First-principles data

HSE gives fresnoite-type Rb2V3O8 a computed E_gap of 2.91 eV.

HSE predicts that K3AuSn4 [Pmmn, No. 59] has a computed E_gap of 0.83 eV.

HSE gives defect chalcopyrite HgAl2S4 a computed E_gap of 3.15 eV.

Experiment gives CaZn2N2 (P-3m1) a band gap of 1.92 eV (trigonal, isostructural to CaMg2N2, ceramic, 300 K, photoluminescence). r²SCAN gives CaZn2N2 [P-3m1] a computed E_gap of 1.13 eV.

r²SCANh predicts that Ca12Bi7Ge12AsO48 [R-3, No. 148] has a computed E_gap of 3.85 eV.

HSE predicts that Sr3Sn2O7 [Cmc21] has a computed E_gap of 4.12 eV.

Experiment gives CuAlS2 (I-42d) a band gap of 3.5 eV (chalcopyrite, direct). r²SCAN predicts that chalcopyrite CuAlS2 [I-42d, No. 122] has a computed E_gap of 2.29 eV.

Experiment gives MgSiO3 (Pbca) a band gap of 8.8 eV (enstatite, 300 K, normal-incidence specular reflectance). DD-RSH-CAM gives enstatite (MgSiO3) a computed E_gap of 9.21 eV.

HSEsol predicts that Cs16KCu15Se16 [C2/m] has a computed E_gap of 2.52 eV.

r²SCAN gives PtCdSi [Pnma, No. 62] a computed E_gap of 0.00 eV.

HSE predicts that Ca3BN3 [P4/mmm] has a computed E_gap of 1.33 eV.

r²SCAN gives Ba24Sr7GeO32 [R3m] a computed E_gap of 1.96 eV.